DFT results

GaSe, sheet, two layers, parallel, Se over Se; r2SCAN+D3(BJ); electron affinity χ: 3.61 eV
PdPtGeSi (space group Pm), 1 + 1 superlattice; PET-MAD-S 1.6 (machine-learned potential); incompressibility: 144 GPa
Sn2TeS3 (space group C2, #5); r2SCAN; Te–neighbour distance averaged over the 2 closest atoms: 2.741 Å
BiSbTe3, free-standing 2D crystal; PBE+D3(BJ) (remark: doubtful); ionization potential (IP): 5.04 eV
Sb2SeTe2, free-standing 2D crystal; LDA (remark: doubtful); ionization potential (IP): 5.50 eV
CuAlO2 (space group P3m1); LDA (remark: doubtful: it includes the strain energy of another functional's geometry); formation energy per atom: -1.83 eV/atom
Ti2TaNbMo4 (space group P2_1/m, #11), superlattice, 2/2 stacking; PBE; density of states N(E) averaged over approximately E_F ± 0.4 eV: 1.043 states/eV per atom
Sn2Ge2SSe2Te (space group Pm, #6), superlattice, 2/2 stacking; LDA; formation energy per atom: -0.28 eV/atom
MoO3 (space group P4/nmm, #129); r2SCAN (remark: doubtful: so small a gap may close between the k-points); computed VBM–CBM gap: 0.10 eV; vs experiment: MoO3 (orthorhombic alpha-MoO3, Pnma): band gap = 3.2 eV
KCuCdS2 (space group I-4m2, #119); PBEsol; calculated density: 4.323 g/cm^3; ⟨d_NN⟩: 2.684 Å; cell length a: 3.998 Å; c: 13.42 Å; Cd–neighbour distance averaged over the 4 closest atoms: 2.513 Å
Co2NiPdSi3Ge (space group Pm, #6), superlattice, 2/2 stacking; r2SCAN; density of states N(E) averaged over approximately E_F ± 0.4 eV: 0.343 states/eV per atom
antiperovskite Li3OBr (space group Pm-3m); PBEsol; mean atomic volume: 12.2 Å³ per atom; vs experiment: volume = 13.35 Å³/atom (diffraction)
SnC (space group P6_3mc, #186); PBE; formation energy per atom: 0.75 eV/atom
WSe2, free-standing 2D crystal, 2L, θ = 0°, Se-over-hollow registry; PW91 (remark: doubtful); electron affinity χ: 3.58 eV
NbNBr, free-standing 2D crystal; PBE+D3(BJ); cell length a: 3.292 Å; ⟨d_NN⟩: 2.283 Å; thickness between the outermost atoms: 2.753 Å
BiSbSTe2, free-standing 2D crystal, parallel bilayer, Te-on-Te stacking; optB88-vdW; computed smallest valence-to-conduction band gap at the same k-point: 0.921 eV
WZ AlAs; PBE; elastic stiffness coefficient c44: 31.71 GPa
TiSe2, sheet, two layers, parallel, Se over Ti; HSE06 (remark: doubtful); ionization potential (IP): 6.52 eV
VTe2, free-standing 2D crystal, double layer, 180° relative rotation, Te facing a hollow of the other layer; rev-vdW-DF2; cell length a: 3.586 Å; ⟨d_NN⟩: 2.701 Å; thickness between the outermost atoms: 10.19 Å; center-to-center interlayer distance: 6.695 Å
SnSSe, free-standing 2D crystal; HSE03 (remark: doubtful); electron affinity χ: 4.96 eV
PbHgTe2, free-standing 2D crystal, bilayer, one layer rotated by 180°, Te directly above Te; r2SCAN+D3(BJ) (remark: doubtful); electron affinity χ: 4.69 eV
Hg4Se2TeS (space group P3m1, #156), superlattice, 2/2 stacking; MACE-MPA-0 (machine-learned potential); formation energy per atom: -0.17 eV/atom
NiCuAl (space group I4mm); MACE-MPA-0 (machine-learned potential); formation energy per atom: -0.36 eV/atom
HfTiO4 (space group P-4m2, #115); PBEsol (remark: doubtful); CBM effective mass: 1.03 mₑ
HfSTe, sheet, two layers, parallel, Te over S; LDA; density of states N(E) averaged over approximately E_F ± 0.2 eV: 0.258 states/eV per atom; bilayer binding energy: 0.100 J/m²
Cd2MnNiO4 (space group P3m1, #156), superlattice, 1/1 stacking; PBE (remark: not the ground state); density of states N(E) averaged over approximately E_F ± 0.4 eV: 0.398 states/eV per atom; spin polarisation in the vicinity of the Fermi level: -36.12 %; max. atomic spin moment m_s: 4.133 μ_B
YNbN2S (space group P-6m2); PBEsol; cell length a: 3.641 Å; c: 12.65 Å; calculated density: 5.530 g/cm^3; ⟨d_NN⟩: 2.185 Å; S–neighbour distance averaged over the 6 closest atoms: 2.801 Å
Cd2MgZnO4 (space group P-4m2, #115), superlattice, 1/1 stacking; MACE-MPA-0 (machine-learned potential); elastic stiffness coefficient c44: 40.20 GPa; Poisson's ratio (Voigt–Reuss–Hill average): 0.373; polycrystalline longitudinal sound velocity: 5.084 km/s; polycrystalline transverse sound velocity: 2.284 km/s; elastic-constant Debye temperature T_D: 314.6 K
Co3Ni (space group Imm2, #44); PBEsol; calculated density: 9.449 g/cm^3; ⟨d_NN⟩: 2.433 Å; cell length a: 2.447 Å; lattice parameter b: 7.932 Å; c: 4.264 Å; Ni–neighbour distance averaged over the 12 closest atoms: 2.447 Å
Ag3Au3In2 (space group P-6m2, #187); PET-OMAD-S (machine-learned potential); incompressibility: 112 GPa
SnCdSeS (space group P3m1, #156), superlattice, 3/3 stacking; PBEsol; calculated density: 6.163 g/cm^3; ⟨d_NN⟩: 2.807 Å; cell length a: 4.052 Å; c: 19.45 Å; S–neighbour distance averaged over the 6 closest atoms: 2.809 Å; Se–neighbour distance averaged over the 6 closest atoms: 2.887 Å
NiPdGe2 (space group P2_1/m, #11), superlattice, 1/1 stacking; vdW-DF-cx; mean atomic volume: 14.8 Å³ per atom